Calculated properties

Formula & Space group & System & Functional & Remark & Mean atomic volume [Å^3/atom] & experimental value \\
\hline
CsCl-type rubidium iodide & Pm$\bar{3}$m, no. 221 & at a pressure of 1 GPa & PBEsol & - & 38.8 & RbI (Fm-3m) at ambient pressure: volume = 49.21 Å³/atom (diffraction) \\
WReS$_{3}$Te & P2$_{1}$/m, no. 11 & - & vdW-DF-C09 & - & 19.0 & - \\
RuFe3Sn4 & R3 & - & PBEsol & - & 16.0 & - \\
In$_{4}$AlGa$_{3}$N$_{7}$Sb & Pm, no. 6 & - & PET-MAD-S 1.6 (machine-learned potential) & - & 14.8 & - \\
HfNb$_{3}$O$_{8}$ & Immm, no. 71 & +2.4% isotropic strain within the (010) plane & MACE-MPA-0 (machine-learned potential) & - & 12.8 & - \\
carborundum (SiC) & P$\bar{6}$m2, no. 187 & - & RPBE & - & 9.2 & SiC (24-layer polytype, R3m): volume = 10.37 Å³/atom (diffraction) \\
AuNiSn$_{2}$ & P$\bar{3}$1m, no. 162 & - & PBE & - & 20.9 & - \\
argentic oxide (AgO) & P4$_{2}$/mmc, no. 131 & - & r²SCAN & - & 14.5 & AgO (C2/c): volume = 13.31 Å³/atom (diffraction) \\
InAlNAs & Pmm2, no. 25 & - & PBEsol & - & 18.1 & - \\
Al2PAs & R3m & +1% biaxial strain in the (0001) plane & PBEsol & - & 22.0 & - \\
Pt$_{3}$Zn$_{3}$Sn$_{2}$ & P$\bar{6}$m2, no. 187 & +1.5% isotropic strain within the (0001) plane & PET-OMat-S (machine-learned potential) & - & 17.5 & - \\
ordered Cd$_{0.75}$Zn$_{0.25}$Se & P3m1, no. 156 & +4.5% [11$\bar{2}$0] uniaxial strain & PBEsol & - & 26.9 & - \\
SnRuAs$_{2}$ & R3m, no. 160 & at a pressure of 0.5 GPa & MACE-MPA-0 (machine-learned potential) & - & 23.3 & - \\
FeCoNi$_{2}$ & Pmm2, no. 25 & - & MACE-MPA-0 (machine-learned potential) & - & 11.2 & - \\
HfZr$_{2}$Nb$_{2}$N$_{5}$ & R3m, no. 160 & +0.8% isotropic strain within the (0001) plane & r²SCAN & - & 11.5 & - \\
Cd$_{4}$SSe$_{2}$Te & Pm, no. 6 & -1% isotropic strain within the (001) plane & PET-MAD-S 1.6 (machine-learned potential) & - & 29.1 & - \\
Ruddlesden-Popper Ba2PbO4 & I4/mmm & at 10 GPa & PBE & - & 16.8 & Ba2PbO4 (I4/mmm) at ambient pressure: volume = 17.44 Å³/atom (diffraction) \\
Ti$_{3}$Co$_{3}$GeSi$_{2}$ & P$\bar{6}$2m, no. 189 & at a pressure of 12 GPa & SevenNet-l3i5 (machine-learned potential) & - & 12.4 & - \\
Ga$_{3}$AsSb$_{2}$ & I$\bar{4}$m2, no. 119 & - & PET-OMat-S (machine-learned potential) & - & 27.9 & - \\
yttrium oxyselenide (Y$_{2}$O$_{2}$Se) & P$\bar{3}$m1, no. 164 & -2% [0001] uniaxial strain & PBE & - & 17.3 & - \\
ordered Hf$_{0.2}$Ti$_{0.8}$Se$_{2}$ & P$\bar{3}$m1, no. 164 & +1.5% isotropic strain within the (0001) plane & PBE+D3(BJ) & - & 21.7 & - \\
PdAu$_{3}$ & P$\bar{6}$m2, no. 187 & - & PBEsol & doubtful & 16.4 & - \\
spinel CdCr2O4 & Fd-3m & spins ferromagnetic & PBEsol & - & 11.3 & CdCr2O4 (Fd-3m): volume = 11.34 Å³/atom (diffraction) \\
Lu4O3Te3 & Cm & - & PBE & - & 23.7 & - \\